Simulation summary

With revPBE, we obtain for ZrO₂ [P4₂/nmc, tetragonal] (+2% uniaxial strain along [100]) a volume per atom of 12 Å^3/atom. Experimentally, unstrained ZrO2 (P42/nmc) has a volume of 11.13 Å³/atom (diffraction). Calculations on In5Sb4Bi [R3m] with GGA-PBEsol yield a volume per atom of 35 Å^3/atom. Calculations on Ga₂PAs [P-4m2, tetragonal] with GFN1-xTB (tight binding) yield a volume per atom of 23 Å^3/atom. With EAM (force field), we obtain for L10 NiFe (at 15 GPa) a volume per atom of 10 Å^3/atom. Experiment gives NiFe (P4/mmm) at ambient pressure a volume of 11.49 Å³/atom (diffraction). With PET-OMat-S+D3(BJ) (machine-learned potential), we obtain for InGaAlN₃ [Cm, monoclinic] (-1.5% biaxial strain in the (001) plane) a volume per atom of 12 Å^3/atom. With GGA-PBEsol, we obtain for Y₂ScInN₄ [P2/m, monoclinic] (-1.6% biaxial strain in the (001) plane) a volume per atom of 13 Å^3/atom. With GGA-PBEsol, we obtain for cubic GeTe [Fm-3m, cubic] a volume per atom of 26 Å^3/atom. Experimentally, it has a volume of 27.27 Å³/atom (diffraction). Calculations on TaWN₂ [P3m1, trigonal] (+1% biaxial strain in the (11-20) plane) with PET-OMat-S (machine-learned potential) yield a volume per atom of 13 Å^3/atom. Calculations on HfGeO₄ [P-4m2, tetragonal] with GGA-PBEsol yield a volume per atom of 10 Å^3/atom. In the lab, HfGeO4 (I41/a) shows a volume of 10.34 Å³/atom (diffraction). Calculations on Mo (+2.4% biaxial strain in the (001) plane) with GGA-PBEsol yield a volume per atom of 16 Å^3/atom. Experimentally, unstrained Mo (Im-3m) has a volume of 15.57 Å³/atom (diffraction). Calculations on Hf₂Sn₂S₇Se [Cm, monoclinic] (+1% uniaxial strain along [001]) with r²SCAN yield a volume per atom of 24 Å^3/atom. Calculations on WReSSe₃ [P3m1, trigonal] (at 1 GPa) with PBE+D3(BJ) yield a volume per atom of 19 Å^3/atom. Calculations on NbW₂Mo [P2/m, monoclinic] (+1% biaxial strain in the (001) plane) with SevenNet-0 (machine-learned potential) yield a volume per atom of 17 Å^3/atom. With GGA-PBEsol, we obtain for Ga₂AlBAs₄ [P3m1, trigonal] (-3% uniaxial strain along [1-100]) a volume per atom of 20 Å^3/atom. Calculations on PbSnNCl [R3m, rhombohedral] with PBE+D3(BJ) yield a volume per atom of 22 Å^3/atom. Calculations on In₄GaAs₂P₃ [I-4m2, tetragonal] with r²SCAN yield a volume per atom of 26 Å^3/atom. With PET-OMat-S (machine-learned potential), we obtain for L10 PtFe [P4/mmm, tetragonal] (at 6 GPa) a volume per atom of 13 Å^3/atom. Measurements on PtFe (P4/mmm) at ambient pressure find a volume of 13.80 Å³/atom (diffraction). Calculations on SnZnO₂ [P4mm, tetragonal] (at 3 GPa) with rVV10 yield a volume per atom of 16 Å^3/atom. With GGA-PBEsol, we obtain for CuInSe₂ [P3m1, trigonal] (-1% biaxial strain in the (0001) plane) a volume per atom of 24 Å^3/atom. As measured, unstrained CuInSe2 (I-42d) has a volume of 24.24 Å³/atom (diffraction). With MACE-MPA-0 (machine-learned potential), we obtain for YScIn₂N₄ [Cmmm, orthorhombic] a volume per atom of 13 Å^3/atom. With RPBE, we obtain for CdHgSeTe [R3m, rhombohedral] a volume per atom of 35 Å^3/atom. Calculations on GaAlO₃ [R32, rhombohedral] (-3.6% biaxial strain in the (11-20) plane) with GGA-PBEsol yield a volume per atom of 9 Å^3/atom. Calculations on PtHg₂ [P4/mmm, tetragonal] with PET-MAD-S 1.6 (machine-learned potential) yield a volume per atom of 22 Å^3/atom. As measured, it has a volume of 21.33 Å³/atom (diffraction). With GGA-PBE, we obtain for LiH [Fm-3m] (-2% uniaxial strain along [111]) a volume per atom of 8 Å^3/atom. Measurements on unstrained LiH (Fm-3m) find a volume of 8.45 Å³/atom (diffraction).